Experiment gives MnTe (F-43m) a Young's modulus of 34 GPa (film, nanoindentation on the). With r2SCAN+U, we obtain for NiAs-type MnTe a shear modulus of 23 GPa and a Young's modulus of 61 GPa.